{"formula": "La3GaO6", "sg": "Cmc21", "xc": "r2SCAN", "r2SCAN-BTE κ_l ∥ a at room temperature [W m-1 K-1]": 2.97, "lattice thermal conductivity along the b axis at room temperature (BTE, r2SCAN) [W m-1 K-1]": 2.52, "c-axis lattice thermal conductivity at room temperature from the Boltzmann transport equation with r2SCAN [W m-1 K-1]": 4.18, "MFP below which phonons contribute 50% of κ_lat at room temperature (r²SCAN, BTE) [nm]": 42.9, "directionally averaged lattice thermal conductivity κ_l at room temperature for a monoisotopic composition (Peierls–Boltzmann equation, r2SCAN) [W m-1 K-1]": 3.23, "four-phonon (4ph) share of scattering among the phonons responsible for heat transport at room temperature from the Peierls–Boltzmann equation in r2SCAN [%]": 6.3}
{"formula": "pyrochlore Dy2Sn2O7", "xc": "r2SCAN", "r2SCAN-BTE κ_l ∥ a at room temperature [W m-1 K-1]": 3.45, "lattice thermal conductivity along the b axis at room temperature (BTE, r2SCAN) [W m-1 K-1]": 3.45, "c-axis lattice thermal conductivity at room temperature from the Boltzmann transport equation with r2SCAN [W m-1 K-1]": 3.45, "MFP below which phonons contribute 50% of κ_lat at room temperature (r²SCAN, BTE) [nm]": 60.8, "directionally averaged lattice thermal conductivity κ_l at room temperature for a monoisotopic composition (Peierls–Boltzmann equation, r2SCAN) [W m-1 K-1]": 3.46, "four-phonon (4ph) share of scattering among the phonons responsible for heat transport at room temperature from the Peierls–Boltzmann equation in r2SCAN [%]": 17.3}
{"formula": "Y2ZrO5", "sg": "#62", "xc": "r2SCAN", "r2SCAN-BTE κ_l ∥ a at room temperature [W m-1 K-1]": 5.85, "lattice thermal conductivity along the b axis at room temperature (BTE, r2SCAN) [W m-1 K-1]": 7.64, "c-axis lattice thermal conductivity at room temperature from the Boltzmann transport equation with r2SCAN [W m-1 K-1]": 6.79, "MFP below which phonons contribute 50% of κ_lat at room temperature (r²SCAN, BTE) [nm]": 37.0, "directionally averaged lattice thermal conductivity κ_l at room temperature for a monoisotopic composition (Peierls–Boltzmann equation, r2SCAN) [W m-1 K-1]": 6.79, "four-phonon (4ph) share of scattering among the phonons responsible for heat transport at room temperature from the Peierls–Boltzmann equation in r2SCAN [%]": 4.0}
{"formula": "LuAuO2", "sg": "#166", "xc": "r2SCAN", "r2SCAN-BTE κ_l ∥ a at room temperature [W m-1 K-1]": 8.31, "lattice thermal conductivity along the b axis at room temperature (BTE, r2SCAN) [W m-1 K-1]": 8.31, "c-axis lattice thermal conductivity at room temperature from the Boltzmann transport equation with r2SCAN [W m-1 K-1]": 6.81, "MFP below which phonons contribute 50% of κ_lat at room temperature (r²SCAN, BTE) [nm]": 23.7, "directionally averaged lattice thermal conductivity κ_l at room temperature for a monoisotopic composition (Peierls–Boltzmann equation, r2SCAN) [W m-1 K-1]": 7.81, "four-phonon (4ph) share of scattering among the phonons responsible for heat transport at room temperature from the Peierls–Boltzmann equation in r2SCAN [%]": 23.2}
{"formula": "double perovskite Ca2MgWO6", "xc": "r2SCAN", "r2SCAN-BTE κ_l ∥ a at room temperature [W m-1 K-1]": 5.05, "lattice thermal conductivity along the b axis at room temperature (BTE, r2SCAN) [W m-1 K-1]": 4.62, "c-axis lattice thermal conductivity at room temperature from the Boltzmann transport equation with r2SCAN [W m-1 K-1]": 5.24, "MFP below which phonons contribute 50% of κ_lat at room temperature (r²SCAN, BTE) [nm]": 35.0, "directionally averaged lattice thermal conductivity κ_l at room temperature for a monoisotopic composition (Peierls–Boltzmann equation, r2SCAN) [W m-1 K-1]": 5.07, "four-phonon (4ph) share of scattering among the phonons responsible for heat transport at room temperature from the Peierls–Boltzmann equation in r2SCAN [%]": 7.5}
{"formula": "chalcopyrite CdSiAs2", "xc": "r2SCAN+rVV10", "r2SCAN-BTE κ_l ∥ a at room temperature [W m-1 K-1]": 7.70, "lattice thermal conductivity along the b axis at room temperature (BTE, r2SCAN) [W m-1 K-1]": 7.70, "c-axis lattice thermal conductivity at room temperature from the Boltzmann transport equation with r2SCAN [W m-1 K-1]": 6.88, "MFP below which phonons contribute 50% of κ_lat at room temperature (r²SCAN, BTE) [nm]": 198.7, "directionally averaged lattice thermal conductivity κ_l at room temperature for a monoisotopic composition (Peierls–Boltzmann equation, r2SCAN) [W m-1 K-1]": 7.53, "Γ_4ph/Γ_total of heat-carrying phonons (r2SCAN+vdW, 300 K) [%]": 15.4}
{"formula": "BaYAgTe3", "sg": "#63", "xc": "r2SCAN", "r2SCAN-BTE κ_l ∥ a at room temperature [W m-1 K-1]": 1.71, "lattice thermal conductivity along the b axis at room temperature (BTE, r2SCAN) [W m-1 K-1]": 0.82, "c-axis lattice thermal conductivity at room temperature from the Boltzmann transport equation with r2SCAN [W m-1 K-1]": 1.02, "MFP below which phonons contribute 50% of κ_lat at room temperature (r²SCAN, BTE) [nm]": 18.9, "directionally averaged lattice thermal conductivity κ_l at room temperature for a monoisotopic composition (Peierls–Boltzmann equation, r2SCAN) [W m-1 K-1]": 1.19, "four-phonon (4ph) share of scattering among the phonons responsible for heat transport at room temperature from the Peierls–Boltzmann equation in r2SCAN [%]": 12.8}
{"formula": "LuInO3", "sg": "#185", "xc": "r2SCAN", "r2SCAN-BTE κ_l ∥ a at room temperature [W m-1 K-1]": 8.82, "lattice thermal conductivity along the b axis at room temperature (BTE, r2SCAN) [W m-1 K-1]": 8.82, "c-axis lattice thermal conductivity at room temperature from the Boltzmann transport equation with r2SCAN [W m-1 K-1]": 10.66, "MFP below which phonons contribute 50% of κ_lat at room temperature (r²SCAN, BTE) [nm]": 115.7, "directionally averaged lattice thermal conductivity κ_l at room temperature for a monoisotopic composition (Peierls–Boltzmann equation, r2SCAN) [W m-1 K-1]": 9.50, "four-phonon (4ph) share of scattering among the phonons responsible for heat transport at room temperature from the Peierls–Boltzmann equation in r2SCAN [%]": 3.9}
{"formula": "La2GdO3", "sg": "#164", "xc": "r2SCAN", "remark": "without scattering by electrons or spins; metallic, and in good metals electrons carry most of the heat; the lattice part leaves out scattering by electrons, so may be too high", "r2SCAN-BTE κ_l ∥ a at room temperature [W m-1 K-1]": 27.36, "lattice thermal conductivity along the b axis at room temperature (BTE, r2SCAN) [W m-1 K-1]": 27.36, "c-axis lattice thermal conductivity at room temperature from the Boltzmann transport equation with r2SCAN [W m-1 K-1]": 21.93, "directionally averaged lattice thermal conductivity κ_l at room temperature for a monoisotopic composition (Peierls–Boltzmann equation, r2SCAN) [W m-1 K-1]": 27.13, "lattice thermal conductivity along the most conductive direction at room temperature (BTE, r2SCAN) [W m-1 K-1]": 27.36}
{"formula": "AgGaSnSe4", "sg": "#82", "xc": "r2SCAN+rVV10", "r2SCAN-BTE κ_l ∥ a at room temperature [W m-1 K-1]": 2.02, "lattice thermal conductivity along the b axis at room temperature (BTE, r2SCAN) [W m-1 K-1]": 2.02, "c-axis lattice thermal conductivity at room temperature from the Boltzmann transport equation with r2SCAN [W m-1 K-1]": 2.23, "MFP below which phonons contribute 50% of κ_lat at room temperature (r²SCAN, BTE) [nm]": 63.6, "directionally averaged lattice thermal conductivity κ_l at room temperature for a monoisotopic composition (Peierls–Boltzmann equation, r2SCAN) [W m-1 K-1]": 2.11, "four-phonon (4ph) share of scattering among the phonons responsible for heat transport at room temperature from the Peierls–Boltzmann equation in r2SCAN [%]": 19.6}
{"formula": "ferroelectric LiTaO3", "sg": "#161", "xc": "r2SCAN", "r2SCAN-BTE κ_l ∥ a at room temperature [W m-1 K-1]": 5.93, "lattice thermal conductivity along the b axis at room temperature (BTE, r2SCAN) [W m-1 K-1]": 5.93, "c-axis lattice thermal conductivity at room temperature from the Boltzmann transport equation with r2SCAN [W m-1 K-1]": 8.26, "MFP below which phonons contribute 50% of κ_lat at room temperature (r²SCAN, BTE) [nm]": 20.1, "directionally averaged lattice thermal conductivity κ_l at room temperature for a monoisotopic composition (Peierls–Boltzmann equation, r2SCAN) [W m-1 K-1]": 6.72, "four-phonon (4ph) share of scattering among the phonons responsible for heat transport at room temperature from the Peierls–Boltzmann equation in r2SCAN [%]": 7.0, "observed": "thermal conductivity 4.4 W/(m K) (trigonal), thermal conductivity 4.2 W/(m K) (single crystal)"}
{"formula": "Th3PN3", "sg": "R-3", "xc": "r2SCAN", "r2SCAN-BTE κ_l ∥ a at room temperature [W m-1 K-1]": 11.25, "lattice thermal conductivity along the b axis at room temperature (BTE, r2SCAN) [W m-1 K-1]": 11.25, "c-axis lattice thermal conductivity at room temperature from the Boltzmann transport equation with r2SCAN [W m-1 K-1]": 5.77, "MFP below which phonons contribute 50% of κ_lat at room temperature (r²SCAN, BTE) [nm]": 67.2, "directionally averaged lattice thermal conductivity κ_l at room temperature for a monoisotopic composition (Peierls–Boltzmann equation, r2SCAN) [W m-1 K-1]": 9.42, "four-phonon (4ph) share of scattering among the phonons responsible for heat transport at room temperature from the Peierls–Boltzmann equation in r2SCAN [%]": 2.7}
{"formula": "CaAlO(BO3)", "sg": "#37", "xc": "r2SCAN", "r2SCAN-BTE κ_l ∥ a at room temperature [W m-1 K-1]": 3.74, "lattice thermal conductivity along the b axis at room temperature (BTE, r2SCAN) [W m-1 K-1]": 2.87, "c-axis lattice thermal conductivity at room temperature from the Boltzmann transport equation with r2SCAN [W m-1 K-1]": 4.59, "MFP below which phonons contribute 50% of κ_lat at room temperature (r²SCAN, BTE) [nm]": 26.2, "directionally averaged lattice thermal conductivity κ_l at room temperature for a monoisotopic composition (Peierls–Boltzmann equation, r2SCAN) [W m-1 K-1]": 3.78, "four-phonon (4ph) share of scattering among the phonons responsible for heat transport at room temperature from the Peierls–Boltzmann equation in r2SCAN [%]": 13.6}
{"formula": "In2SnTe", "sg": "#122", "xc": "r2SCAN+rVV10", "r2SCAN-BTE κ_l ∥ a at room temperature [W m-1 K-1]": 4.12, "lattice thermal conductivity along the b axis at room temperature (BTE, r2SCAN) [W m-1 K-1]": 4.12, "c-axis lattice thermal conductivity at room temperature from the Boltzmann transport equation with r2SCAN [W m-1 K-1]": 3.66, "MFP below which phonons contribute 50% of κ_lat at room temperature (r²SCAN, BTE) [nm]": 100.8, "directionally averaged lattice thermal conductivity κ_l at room temperature for a monoisotopic composition (Peierls–Boltzmann equation, r2SCAN) [W m-1 K-1]": 3.99, "four-phonon (4ph) share of scattering among the phonons responsible for heat transport at room temperature from the Peierls–Boltzmann equation in r2SCAN [%]": 22.0}
{"formula": "stannite Cu2CdSiTe4", "xc": "r2SCAN", "r2SCAN-BTE κ_l ∥ a at room temperature [W m-1 K-1]": 5.32, "lattice thermal conductivity along the b axis at room temperature (BTE, r2SCAN) [W m-1 K-1]": 5.32, "c-axis lattice thermal conductivity at room temperature from the Boltzmann transport equation with r2SCAN [W m-1 K-1]": 4.11, "MFP below which phonons contribute 50% of κ_lat at room temperature (r²SCAN, BTE) [nm]": 117.2, "directionally averaged lattice thermal conductivity κ_l at room temperature for a monoisotopic composition (Peierls–Boltzmann equation, r2SCAN) [W m-1 K-1]": 5.00, "four-phonon (4ph) share of scattering among the phonons responsible for heat transport at room temperature from the Peierls–Boltzmann equation in r2SCAN [%]": 16.6}
{"formula": "B8O", "sg": "#8", "xc": "r2SCAN", "r2SCAN-BTE κ_l ∥ a at room temperature [W m-1 K-1]": 131.82, "lattice thermal conductivity along the b axis at room temperature (BTE, r2SCAN) [W m-1 K-1]": 110.53, "c-axis lattice thermal conductivity at room temperature from the Boltzmann transport equation with r2SCAN [W m-1 K-1]": 96.83, "MFP below which phonons contribute 50% of κ_lat at room temperature (r²SCAN, BTE) [nm]": 406.6, "directionally averaged lattice thermal conductivity κ_l at room temperature for a monoisotopic composition (Peierls–Boltzmann equation, r2SCAN) [W m-1 K-1]": 124.38, "four-phonon (4ph) share of scattering among the phonons responsible for heat transport at room temperature from the Peierls–Boltzmann equation in r2SCAN [%]": 1.0}
{"formula": "TlAgO2", "sg": "#166", "xc": "r2SCAN", "remark": "without scattering by electrons", "r2SCAN-BTE κ_l ∥ a at room temperature [W m-1 K-1]": 5.58, "lattice thermal conductivity along the b axis at room temperature (BTE, r2SCAN) [W m-1 K-1]": 5.58, "c-axis lattice thermal conductivity at room temperature from the Boltzmann transport equation with r2SCAN [W m-1 K-1]": 8.08, "directionally averaged lattice thermal conductivity κ_l at room temperature for a monoisotopic composition (Peierls–Boltzmann equation, r2SCAN) [W m-1 K-1]": 6.43, "lattice thermal conductivity along the most conductive direction at room temperature (BTE, r2SCAN) [W m-1 K-1]": 8.08}
{"formula": "ZnIn2SnP4", "sg": "I-42m", "xc": "r2SCAN", "r2SCAN-BTE κ_l ∥ a at room temperature [W m-1 K-1]": 38.25, "lattice thermal conductivity along the b axis at room temperature (BTE, r2SCAN) [W m-1 K-1]": 38.25, "c-axis lattice thermal conductivity at room temperature from the Boltzmann transport equation with r2SCAN [W m-1 K-1]": 38.95, "MFP below which phonons contribute 50% of κ_lat at room temperature (r²SCAN, BTE) [nm]": 444.1, "directionally averaged lattice thermal conductivity κ_l at room temperature for a monoisotopic composition (Peierls–Boltzmann equation, r2SCAN) [W m-1 K-1]": 40.95, "four-phonon (4ph) share of scattering among the phonons responsible for heat transport at room temperature from the Peierls–Boltzmann equation in r2SCAN [%]": 19.7}
{"formula": "HgSiSb2", "sg": "#122", "xc": "r2SCAN+rVV10", "remark": "without scattering by electrons", "r2SCAN-BTE κ_l ∥ a at room temperature [W m-1 K-1]": 1.42, "lattice thermal conductivity along the b axis at room temperature (BTE, r2SCAN) [W m-1 K-1]": 1.42, "c-axis lattice thermal conductivity at room temperature from the Boltzmann transport equation with r2SCAN [W m-1 K-1]": 1.22, "directionally averaged lattice thermal conductivity κ_l at room temperature for a monoisotopic composition (Peierls–Boltzmann equation, r2SCAN) [W m-1 K-1]": 1.38, "lattice thermal conductivity along the most conductive direction at room temperature (BTE, r2SCAN) [W m-1 K-1]": 1.42}
{"formula": "WO3", "sg": "#14", "xc": "r2SCAN", "r2SCAN-BTE κ_l ∥ a at room temperature [W m-1 K-1]": 11.15, "lattice thermal conductivity along the b axis at room temperature (BTE, r2SCAN) [W m-1 K-1]": 8.25, "c-axis lattice thermal conductivity at room temperature from the Boltzmann transport equation with r2SCAN [W m-1 K-1]": 6.20, "MFP below which phonons contribute 50% of κ_lat at room temperature (r²SCAN, BTE) [nm]": 17.1, "directionally averaged lattice thermal conductivity κ_l at room temperature for a monoisotopic composition (Peierls–Boltzmann equation, r2SCAN) [W m-1 K-1]": 8.55, "four-phonon (4ph) share of scattering among the phonons responsible for heat transport at room temperature from the Peierls–Boltzmann equation in r2SCAN [%]": 6.7}
{"formula": "orthorhombic MgSiN2", "sg": "Pna21", "xc": "r2SCAN+rVV10", "r2SCAN-BTE κ_l ∥ a at room temperature [W m-1 K-1]": 54.50, "lattice thermal conductivity along the b axis at room temperature (BTE, r2SCAN) [W m-1 K-1]": 62.61, "c-axis lattice thermal conductivity at room temperature from the Boltzmann transport equation with r2SCAN [W m-1 K-1]": 61.64, "MFP below which phonons contribute 50% of κ_lat at room temperature (r²SCAN, BTE) [nm]": 220.6, "directionally averaged lattice thermal conductivity κ_l at room temperature for a monoisotopic composition (Peierls–Boltzmann equation, r2SCAN) [W m-1 K-1]": 62.41, "four-phonon (4ph) share of scattering among the phonons responsible for heat transport at room temperature from the Peierls–Boltzmann equation in r2SCAN [%]": 2.2, "observed": "thermal conductivity 23 W/(m K) (polycrystal, 300 K)"}
{"formula": "CuBeGaSe3", "sg": "#8", "xc": "r2SCAN", "r2SCAN-BTE κ_l ∥ a at room temperature [W m-1 K-1]": 10.12, "lattice thermal conductivity along the b axis at room temperature (BTE, r2SCAN) [W m-1 K-1]": 12.18, "c-axis lattice thermal conductivity at room temperature from the Boltzmann transport equation with r2SCAN [W m-1 K-1]": 9.16, "MFP below which phonons contribute 50% of κ_lat at room temperature (r²SCAN, BTE) [nm]": 153.3, "directionally averaged lattice thermal conductivity κ_l at room temperature for a monoisotopic composition (Peierls–Boltzmann equation, r2SCAN) [W m-1 K-1]": 10.79, "four-phonon (4ph) share of scattering among the phonons responsible for heat transport at room temperature from the Peierls–Boltzmann equation in r2SCAN [%]": 11.2}
{"formula": "Sc3InS6", "sg": "#146", "xc": "r2SCAN", "r2SCAN-BTE κ_l ∥ a at room temperature [W m-1 K-1]": 2.75, "lattice thermal conductivity along the b axis at room temperature (BTE, r2SCAN) [W m-1 K-1]": 2.75, "c-axis lattice thermal conductivity at room temperature from the Boltzmann transport equation with r2SCAN [W m-1 K-1]": 3.15, "MFP below which phonons contribute 50% of κ_lat at room temperature (r²SCAN, BTE) [nm]": 47.7, "directionally averaged lattice thermal conductivity κ_l at room temperature for a monoisotopic composition (Peierls–Boltzmann equation, r2SCAN) [W m-1 K-1]": 2.89, "four-phonon (4ph) share of scattering among the phonons responsible for heat transport at room temperature from the Peierls–Boltzmann equation in r2SCAN [%]": 5.7}
{"formula": "spinel ZnRh2O4", "xc": "r2SCAN", "r2SCAN-BTE κ_l ∥ a at room temperature [W m-1 K-1]": 52.40, "lattice thermal conductivity along the b axis at room temperature (BTE, r2SCAN) [W m-1 K-1]": 52.40, "c-axis lattice thermal conductivity at room temperature from the Boltzmann transport equation with r2SCAN [W m-1 K-1]": 52.40, "MFP below which phonons contribute 50% of κ_lat at room temperature (r²SCAN, BTE) [nm]": 181.8, "directionally averaged lattice thermal conductivity κ_l at room temperature for a monoisotopic composition (Peierls–Boltzmann equation, r2SCAN) [W m-1 K-1]": 54.58, "four-phonon (4ph) share of scattering among the phonons responsible for heat transport at room temperature from the Peierls–Boltzmann equation in r2SCAN [%]": 6.6}